With r2SCAN, at 300 K with vibrations, we obtain for C15 CaNi₂ (Fd3̄m, no. 227) an equilibrium volume at room temperature (r2SCAN + phonons) of 15.26 Å3/atom.
Calculations on 3C-silicon carbide (F4̄3m, no. 216) with r2SCAN, at 300 K with vibrations yield an equilibrium volume at room temperature (r2SCAN + phonons) of 10.43 Å3/atom. When SiC (F-43m) is measured, the volume is 10.35 Å³/atom (diffraction).